Calculated properties

Formula & Symmetry & System & Theory & Largest atomic spin magnetic moment [μB] & experiment \\
\hline
FeBr$_3$ & R$\bar{3}$ & at 2 gigapascals & LDA+U & 3.858 & FeBr3 (R-3) at ambient pressure: ordered moment 4.9 μB (single crystal, for Fe, 4.8 K, single-crystal neutron diffraction) \\